Compound & Symmetry & Functional & Cell volume per atom [Å³/atom] & experiment \\
\hline
Zn2Mo3O8 & P63mc & r²SCAN+rVV10 & 10.9 & volume 11.06 Å³/atom (293 K, diffraction) \\